DFT results

crystal	symmetry	system	theory	remark	result	experimental value
ordered TiPtGe0.5Si0.5	#160	(11-20) facet, 10.4 Å film	PBEsol	-	ionisation energy 4.31 eV	-
Sb2SeTe2	-	phosphorus replacing selenium in a sheet, 25% P	TPSS	doubtful	WF 4.98 eV	-
hexagonal Na3Sb	-	(0001) facet, 14.3 Å film	HSE06@PBE	-	computed bandgap energy 1.08 eV	bulk Na3Sb (α, P63/mmc): band gap = 1.1 eV
GeSiSn	#44	(100) facet, 8.2 Å film, hydrogen-capped	PBE	-	ionisation energy 4.49 eV	-
ilmenite NaO3Sb	-	-	r2SCAN	-	volume per atom 12.9 Å³ per atom	volume = 12.92 Å³/atom (diffraction)
ClCuTe2	#14	-	PBE+D3(BJ)	-	unit-cell edge length a 8.202 angstrom; cell parameter along the b axis 4.794 angstrom; lattice parameter c 11.98 angstrom; ρ 5.659 g cm⁻³; average nearest-neighbor distance ⟨d_NN⟩ 2.440 angstrom; conventional-cell β 118.1 degrees	a = 8.207, b = 4.935, c = 15.279 Å (X-ray diffraction, on the paper's own axes)
Al3AuLa	#107	(100) facet, 4.4 Å film	MACE-MPA-0 (machine-learned potential)	-	surface energy σ 1.10 J m-2	-
tetragonal HfO2	-	(101) facet, 11.9 Å film	LDA	-	ionisation energy 7.07 eV	-
ordered In0.6Ga0.4As0.6Sb0.4	#160	-	PBE	-	incompressibility 46 GPa	-
CN2Ti2Zr	#139	-	PBEsol	-	min. optical phonon freq. at Γ (imag. as negative) 215.7 cm⁻¹	-
InGa2As3	Imm2	Ge substituting for As (next to 3 Ga and 1 In), 1 in 15	vdW-DF-cx	-	computed energy separation between the highest filled and lowest empty states 0.000 eV	-
In3GaAs2Sb2	P3m1	-	PBEsol	-	computed energy separation between the highest filled and lowest empty states 0.000 eV	-
ordered Mg0.6Zn0.4O	#139	(110) facet, 6.4 Å film	r2SCAN+D3(BJ)-ATM	-	electron affinity (EA) 2.31 eV	-
ordered TiSi0.5Ge0.5	-	(100)-oriented film, about 7 Å thick (on the ordered crystal's own axes), with V for the outermost Ti	LDA	-	net magnetization 0.21 μB/atom	-
Al2CS	P3m1	-	PBE	-	arithmetic mean of the Voigt and Reuss shear moduli 57.96 GPa; polycrystalline Young's modulus (Hill) 142.2 GPa; C11 216.2 GPa; C12 63.37 GPa; C13 26.88 GPa	-
AlCl3	#12	nanosheet, 1 layer	r2SCAN+D3(BJ)	-	electron affinity (EA) 1.97 eV	-
CsO6Te2	#166	-	r2SCAN	-	unit-cell edge length a 7.317 angstrom; lattice parameter c 18.37 angstrom	a = 7.292, c = 18.332 Å
PdAu	P-6m2	(11-20) surface, 8.4 Å film	PBE	-	density of electronic states g(E) within roughly 0.2 eV on either side of the Fermi level 0.918 states/eV per atom	-
SSeV	#156	bromine replacing selenium (site 3 of 4), 25% Br	LDA (VWN)	-	density of electronic states g(E) within roughly 0.4 eV on either side of the Fermi level 0.632 states/eV per atom; net μ_spin per cell 0.000 μB; maximum site-projected spin moment 0.000 μB	-
ordered LiZnAs0.5P0.5	#115	-	PBE	-	ΔH_mix relative to LiZnP (F-43m) and LiZnAs (F-43m) 5.065 meV/atom	-
Ga2InP3	#156	silicon replacing gallium (site 1 of 2), 1 in 8	LDA	doubtful: it includes the strain energy of another functional's geometry	substitutional energy 1.14 eV	-
open-framework Si (Si24)	Cmcm	neutral Si vacancy (site 3 of 3), 60-atom cell, from the pure elements	r2SCAN	doubtful: it includes the strain energy of another functional's geometry	energy of formation 3.64 eV	-
cubic CTa	-	neutral hydrogen interstitial defect, 32-atom cell	LAK	-	density of electronic states g(E) within roughly 0.4 eV on either side of the Fermi level 0.254 states/eV per atom	-
B2 CoSi	-	-	WC	-	net magnetization 0.25 μB/atom	-